First-principles data

| Compound | Space group | System | Method | Remark | Result | measured |
|---|---|---|---|---|---|---|
| palladium gallium chloride PdGaCl6 | P-1, #2 | - | r2SCAN | - | calculated band gap 0.00 eV | - |
| copper gallium manganese selenide CuGa4MnSe8 | R3m, #160 | +4.5% (0001) biaxial strain | r2SCAN | - | D(E) averaged from about 0.4 eV below to about 0.4 eV above EF 0.193 states/eV per atom; spin polarization near the Fermi level 69.77 %; maximum local spin moment 4.144 μB; total energy per atom referenced to zero strain 36.14 meV atom⁻¹; mean in-plane stress σ∥ (positive = tensile) 5.556 GPa | - |
| tungsten molybdenum vanadium selenide WMo2VSe8 | P3m1, #156 | - | rVV10 | - | compression modulus 48 GPa | - |
| hafnium titanium carbide HfTi3C4 | Pmmm, #47 | - | LDA | doubtful: it includes the strain energy of another functional's geometry | ΔHf -0.06 eV atom⁻¹ | - |
| scandium lanthanum selenide ScLaSe3 | P2_1/m, #11 | - | PBEsol | - | average volume per atom 26.1 A^3/atom | - |
| C6H18N8O6S2 | P-1 | -3.6% biaxial strain in the (001) plane | r²SCAN+D3(BJ) | doubtful | directional harmonic mean hole mass ⟨1/mh*⟩⁻¹ 5.545 mₑ | - |
| iron silicide Fe5Si | P-62m, #189 | - | PBEsol+SOC | - | D(E) averaged from about 0.2 eV below to about 0.2 eV above EF 1.146 states/eV per atom; maximum local spin moment 0.963 μB; max. abs. orbital moment on a single atom 0.028 μB | - |
| vanadium monoselenide | Cmcm, #63 | - | MACE-MPA-0 (machine-learned potential) | doubtful: it relaxed to a cell whose proportions differ from the given one's by over 8% | average volume per atom 17.9 A^3/atom | VSe (P63/mmc): volume 16.59 Å³/atom (diffraction) |
| cesium silver thallium selenide CsAg2TlSe2 | P-3m1, #164 | - | GAM | - | minimum optical phonon frequency ω_min at the Γ point (imaginary modes negative) 20.41 1/cm | - |
| strontium lutetium indium telluride Sr2LuInTe4 | P2/m, #10 | - | HSE06 | - | strong-absorption edge at α = 10 × 10⁴ cm⁻¹ 2.340 eV; reflectance (589 nm) 29.55 %; n(589 nm) 3.363; extinction coefficient at 589 nm 0.239; n(193 nm) 1.310; extinction coefficient at 193 nm 2.319 | - |
| Cs-Cd-Zn-Sn compound Cs4CdZnSn2 | C2/m, #12 | - | MACE-MPA-0 (machine-learned potential) | doubtful: it relaxed to a cell whose proportions differ from the given one's by over 8% | Voigt–Reuss–Hill shear modulus 5.73 GPa; polycrystalline Young's modulus (Hill) 14.92 GPa; ν_VRH 0.302; longitudinal acoustic velocity (polycrystalline average) 2.158 km s⁻¹; shear sound speed (polycrystalline) 1.149 km s⁻¹; Debye temperature derived from elastic moduli 107.2 K | - |
| MgHfN2 | P3m1 | -1% biaxial strain in the (11-20) plane | HSE06 | - | calculated Eg^dir 4.444 eV; total energy per atom referenced to zero strain 3.084 meV atom⁻¹; mean in-plane stress σ∥ (positive = tensile) -4.047 GPa | - |
| Mg2Pb3GeSn2Te8 | C2/m, #12 | - | HSE06 | - | calculated Eg^dir 0.604 eV | - |
| Mn-Rh-Pd-Ni compound Mn4RhPdNi2 | Cmmm, #65 | pressurized to 10 GPa | PET-OMat-S (machine-learned potential) | - | average volume per atom 11.4 A^3/atom | - |
| manganese hexafluorotitanate | P-1, #2 | - | HLE16 | - | total magnetic moment per atom 0.00 μB/atom | - |
| CdHg5S5Se | P3m1, #156 | - | PET-OMAD-S (machine-learned potential) | - | single-crystal elastic constant C44 11.33 GPa; ν_VRH 0.387; longitudinal acoustic velocity (polycrystalline average) 3.213 km s⁻¹; shear sound speed (polycrystalline) 1.380 km s⁻¹; Debye temperature derived from elastic moduli 157.1 K | - |
| Cr-Mn-Al compound CrMnAl2 | P4/mmm, #123 | - | HSEsol | - | D(E) averaged from about 0.2 eV below to about 0.2 eV above EF 0.360 states/eV per atom; spin polarization near the Fermi level 8.79 %; maximum local spin moment 3.800 μB | - |
| yttrium tantalate | Cmc2_1, #36 | uniaxial strain ε = +3% along [001] | PBEsol | - | CBM effective mass 1.53 mₑ | - |
| Cs2InF5 | P4/mmm | - | GAM | - | calculated Eg^dir 5.069 eV | - |
| Sc-Cr-Co compound Sc2CrCo9 | P4/mmm, #123 | - | PBEsol+SOC | doubtful | total magnetic moment per atom 0.65 μB/atom | - |
| C10H10I2CdN6O2 | P-1, #2 | - | G0W0+BSE | - | electron–hole binding energy of the lowest direct excitonic state 1.263 eV; index of refraction at 589 nm (excitons included) 1.866 | - |
| Zr2S3Se | - | freestanding sheet | r²SCAN-L | - | CBM depth below vacuum 5.17 eV | - |
| Ba6HfSn3O14 | Amm2 | - | r²SCAN-L | doubtful: it includes the strain energy of another functional's geometry | ΔHf -2.75 eV atom⁻¹ | - |
| Ge6SSe3Te2 | P3m1 | +1% biaxial strain in the (0001) plane | HSE06 | - | average volume per atom 24.3 A^3/atom | - |